Formula; Symmetry; Functional; Volume per atom [Å³/atom]; experiment
In2BrI; #38; DFT (LDA); 31.4; -
MoSeTe; #186; PBE+D3(BJ); 21.8; -
B1 ZnO; -; AM05; 9.5; ZnO (P63mc): volume = 11.90 Å³/atom (293 K, diffraction)
KNaH2S2; #6; DFT-PBE; 21.7; -
WC-type ZrS; -; DFT-PBE; 17.9; ZrS (P4/nmm): volume = 19.88 Å³/atom (diffraction)
LaScTe; #129; DFT-r2SCAN; 28.1; -
TaVN2; #44; MACE-MPA-0 (machine-learned potential); 10.0; -
Ni8GeSi3; #6; DFT (LDA); 10.5; -
NbC; P63/mmc; DFT-PBE; 11.3; NbC (Fm-3m): volume = 11.16 Å³/atom (diffraction)
ZnAuGe2; #31; DFT-PBE; 19.0; -
Ga3Al2P5; #160; DFT-PBEsol; 20.2; -
Pt2GeSi; #31; DFT-r2SCAN; 15.8; -
AlIn3As4; P-43m; DFT-PBE; 27.9; -
GaAlAs2; #156; PET-OMat-S (machine-learned potential); 23.7; -
HfZrTi2Si3Ge; #6; WC; 16.2; -
monoclinic CrCl3; -; rev-vdW-DF2; 22.0; CrCl3 (P3212): volume = 22.60 Å³/atom (diffraction)